Simulation summary

| formula | symmetry | system | functional | remark | result | measured |
|---|---|---|---|---|---|---|
| alpha-GeSe | Pnma | no spin | r2SCAN+rVV10 | - | volume 23.6 Å^3/atom | GeSe (Pnma): volume 22.91 Å³/atom (diffraction) |
| Al2Zn10La | Fmmm | - | DFT (r2SCAN) | - | volume 16.1 Å^3/atom | - |
| SiI2 | R-3m | - | r2SCAN+D4 | - | G-modulus 9 GPa; Young's modulus E 24 GPa | - |
| Sn2AlGe2 | I-4 | - | r2SCAN+rVV10 | - | magnetic moment per atom 0.00 Bohr magnetons per atom | - |
| V2C | Pnma | - | DFT (r2SCAN) | - | G-modulus 133 GPa; Young's modulus E 339 GPa | - |
| NbSr2O4 | I4/mmm | - | r2SCAN+rVV10 | - | magnetic moment per atom 0.00 Bohr magnetons per atom | - |
| AlInMgS4 | Imma | bands: hse06, direction: fastest, kelvin: 300, field: 100, length: 50 | ensemble Monte Carlo (on r2SCAN's valleys corrected by HSE06) | - | electron peak velocity v_peak 2.27 10⁷ cm/s; applied field needed to bring electrons to 90% of their highest drift velocity 68 kV/cm; threshold field E_th for peak electron velocity 99 kV/cm; (v_peak − v_d(2E_peak))/v_peak for electrons 20 %; electron drift velocity at 100 kV/cm 2.27 10⁷ cm/s; average carrier energy for electrons under a 100 kV/cm applied field 0.307 eV | - |
| Ag2BiNi2V2O12As | C2/c | - | r2SCAN+U | - | compression modulus 101 GPa | - |
| Zn3Mg2Lu2Ba3O11 | F-43m | temperature: 300 | DFT (r2SCAN) | - | largest principal value of the lattice thermal conductivity tensor at 300 K calculated with the r²SCAN functional 2.03 W/(m K); average lattice thermal conductivity κ_L at 300 K without isotope scattering (Boltzmann transport equation, r2SCAN) 2.04 W/(m K); 4-phonon to total scattering rate ratio for heat-carrying modes (phonon BTE, r2SCAN, 300 K) 6.3 %; mean free path above which phonons carry half of the heat at 300 K (Boltzmann transport, r²SCAN) 54.3 nm; κ_ph,a (300 K, r2SCAN BTE) 2.03 W/(m K); b-axis κ_l at T = 300 K obtained by solving the BTE with the r²SCAN functional 2.03 W/(m K) | - |
| (01-18)-oriented ZnSi2Te surface | R3m | - | r2SCAN+rVV10 | may be polar | surface energy σ 0.85 J/m^2 | - |
| AlInZnAs2Se | Cm | - | hybrid DFT (HSE06) | - | formation energy per atom -0.58 eV per atom | - |
| Bi2Ir3TiHf2Sb | I-4m2 | - | DFT (r2SCAN) | - | volume 21.1 Å^3/atom | - |
| Ca3InO4 | Pm-3m | - | r2SCAN, for the best-conducting or the mean polarisation | - | interband onset energy (interband ε₂ = 1, best-conducting or average polarisation) 2.80 eV; lowest plasmon energy for the most conductive or the average polarisation 1.55 eV | - |
| Al5In3O12 | Ia-3d | - | hybrid DFT (HSE06) | - | calculated lowest direct bandgap 4.29 eV | - |
| MgSb2Se4 | R-3m | - | DFT (r2SCAN) | - | magnetic moment per atom 0.00 Bohr magnetons per atom | - |
| Al6ZnCa3O13 | R3m | - | r2SCAN, quasi-harmonic to first order | - | mean linear thermal expansion coefficient at 300 K from r2SCAN 2.2 ppm/K; r²SCAN mean coefficient of linear thermal expansion (CLTE) between 300 and 1000 K 3.7 ppm/K; thermodynamic Gruneisen parameter γ_th at T = 300 K from the r2SCAN meta-GGA 0.33; (∂P/∂T)_V at 300 K (r2SCAN) 0.67 MPa/K | - |
| (1-20)-oriented Bi2OF4 surface | P-1 | - | r2SCAN+rVV10 | - | surface energy σ 0.47 J/m^2 | - |
| Sn3Os4Ru4W12Ta4Ti3 | Amm2 | - | DFT (r2SCAN) | - | magnetic moment per atom 0.00 Bohr magnetons per atom | - |
| Zr11KN12 | P-3m1 | - | phonons alone in PBEsol, at 300 K | - | 300 K mean free path of conduction electrons 4.4 nm | - |
| SnPtSe | Pca21 | - | r2SCAN+rVV10 | - | compression modulus 123 GPa | - |
| SnIn3O6 | R-3 | - | Meep, on r2SCAN | - | WGP ER (λ = 365 nm) 0.3 dB; wire-grid transmittance T at λ = 365 nm 95 % | - |
| Na3CaFe2P3O12 | Cmcm | - | r2SCAN+U | - | formation energy per atom -2.52 eV per atom | - |
| LaNb3O6 | P-62m | temperature: 300 | Boltzmann equation in PET-MAD, on a structure that the potential relaxed and DFT didn't | - | relative weight of the Wigner coherence term in κ_lat at 300 K (BTE with an ML interatomic potential) 0.70 %; fraction of the scattering of heat-carrying phonons arising from four-phonon (4ph) processes at 300 K in a Boltzmann transport calculation with a machine learning interatomic potential (MLIP) 2.8 %; phonon mean free path at which the normalized cumulative κ_L reaches 0.5 (BTE with an MLFF, T = 300 K) 42.0 nm; a-axis lattice thermal conductivity at 300 K (BTE, machine-learned potential) 31.37 W/(m K); phononic thermal conductivity κ_ph parallel to the crystallographic b axis at 300 K from the BTE with a machine learning potential (MLP) 31.37 W/(m K); c-axis lattice thermal conductivity at 300 K from the Boltzmann transport equation with a machine-learned potential 11.58 W/(m K) | - |
| V3HfO9 | Cc | - | r2SCAN+U | the magnetic order is undecided | magnetic moment per atom 0.08 Bohr magnetons per atom | - |
| SmEr9Bi2Pt2Sn7Ge3O42 | P-3m1 | - | DFT (r2SCAN) | - | compression modulus 198 GPa | - |
| AlZn2Cu6 | Cmmm | - | phonons alone in r2SCAN, at 300 K | - | r2SCAN electron mean free path at 300 K, including any spin-orbit correction 19.3 nm; phonon-limited electrical resistivity at 300 K 4.24 μΩ-cm | - |
| NiGe | P6/mmm | - | DFT (r2SCAN) | - | theoretical density 7.84 g/cm³; decomposition energy (negative if stable) 95 meV atom⁻¹; E_coh 4.43 eV per atom; Fermi-level density of states 0.59 per eV per atom | - |
| AlCdMgBiTe2 | R3m | - | G0W0 with spin-orbit coupling | - | calculated E_gap 0.62 eV | - |
| Cu3Ge | I4/mmm | - | r2SCAN, at 300 K with vibrations | - | phonon-corrected volume V at 300 K from the r2SCAN meta-GGA 12.61 Å^3/atom | - |
| HgCuKSiTe4 | P31 | - | DFT (r2SCAN) | - | volume 32.0 Å^3/atom | - |
| Ge3Ir2Te3 | R-3 | - | Meep, on r2SCAN with the gap of HSE06 | - | WGP ER (λ = 365 nm) 51.9 dB; wire-grid transmittance T at λ = 365 nm 52 % | - |
| TiTeCl3F5 | Cm | - | r2SCAN+D3 | - | volume 18.1 Å^3/atom | - |